Ag1 Rh1 S2 [R-3m] / r²SCAN / cell volume per atom: 19 Å^3/atom
B2 Cs1 O6 Ta1 [Amm2] / r²SCAN / net magnetization: 0.0 μB per atom
Ag1 O4 Pd1 Rb3 [C2/m] / r²SCAN / cell volume per atom: 19 Å^3/atom
elpasolite Cs2NaLaCl6 [Fm-3m] / r2SCAN+rVV10 (remark: without LO-TO splitting) / highest-frequency Γ mode without LO–TO splitting: 287 cm-1
Br1 Cl1 I1 Rb1 [Pnma] / r2SCAN+rVV10 / volumetric mass density: 4.00 g cm⁻³ / formation energy ΔE_cp relative to the most competing phases: -9 meV per atom / atomisation energy per atom: 2.48 eV per atom
matlockite-type CaBrF / r2SCAN+rVV10 / volumetric mass density: 3.89 g cm⁻³ / formation energy ΔE_cp relative to the most competing phases: -42 meV per atom / atomisation energy per atom: 4.86 eV per atom
Y2Br3 [C2/m] / r2SCAN+rVV10 (remark: without LO-TO splitting) / highest-frequency Γ mode without LO–TO splitting: 211 cm-1
Al2 Cu1 Ni1 Si2 [I-42d] / r²SCAN / formation energy from the elements: -0.3 eV per atom
Ag1 Al2 Ca1 [R-3m], wavelength: 350, thickness: 10 / GGA-PBEsol / CIE b*: 4 / C* (CIE L*C*h): 4 / solar absorptivity of a planar surface: 34 % / visible light transmittance of a film 10 nm thick: 27 % / photon-energy span of the hyperbolic band: 0.00 eV / polarization-dependent reflectance difference (350 nm): 6 points
K2 S3 Sn1 [Cmc21] / r2SCAN+rVV10 / formation energy from the elements: -1.1 eV per atom
Li1 Pt2 S3 [P63mc] / r2SCAN+rVV10 / static k value: 18
Ag1 Na1 Pd1 [Imma] / r²SCAN / calculated energy band gap: 0.0 eV
B8 In3 Mg6 Sc1 [P-6m2] / r²SCAN / logarithmic average phonon frequency ω_log in r2SCAN: 25.2 meV / London magnetic penetration depth of the defect-free crystal from r2SCAN: 41 nm / intrinsic coherence length ξ_0 from r²SCAN: 531 nm / relative spread of the superconducting gap Δ_k across the Fermi surface in r2SCAN: 597 % / electron–phonon coupling constant times mean square phonon energy in r2SCAN: 1125 meV²
In1 Nb6 S8 [P-3], wavelength: 633, thickness: 10 / r2SCAN+rVV10 / polarization-dependent reflectance difference (633 nm): 5 points
NiBe4Ge [F-43m] / r²SCAN / formation energy from the elements: 0.0 eV per atom
Br2 Cd3 Se2 [P-4m2] / r2SCAN+rVV10 / largest principal effective mass of holes: 2.77 m₀ / energy separation between the highest and second-highest valence bands at the VBM k-point: 0.00 eV / minimum interband spacing to the next-higher band over near-edge electron states: 1.89 eV / minimum VB1–VB2 splitting over states near the VBM: 0.00 eV / mean conduction-band effective mass parallel to the layers: 0.18 m₀
Cs1 I3 Sc1 [P63/mmc] / r2SCAN+rVV10 / cell volume per atom: 40 Å^3/atom
Rb1 S1 Sb1 Se1 [Cc] / r2SCAN+rVV10 / volumetric mass density: 3.94 g cm⁻³ / atomisation energy per atom: 3.18 eV per atom
Ca1 Cs1 O4 Ta1 [P21/m] / r²SCAN / static k value: 69
Zn2OF2 [R3m] / rev-vdW-DF2 / calculated energy band gap: 0.0 eV
CsAgBr2 [Cmcm] / r2SCAN+rVV10 / minimum optical vibrational frequency: 25 cm-1 / highest optical phonon frequency for q → 0 including the nonanalytic term: 159 cm-1 / Ag vibrational wavenumber (in phase with its own images): 78 cm-1
Ti6NiSbH [Pmm2] / r²SCAN / cell volume per atom: 15 Å^3/atom
Ge1 Pt1 Se1 [Pmn21] / r2SCAN+rVV10 / cell volume per atom: 19 Å^3/atom [experiment: Ge1 Pt1 Se1 (Pca21): volume = 18.24 Å³/atom (diffraction)]
F5 Zn2 [Immm] / r2SCAN+rVV10 / formation energy from the elements: -2.2 eV per atom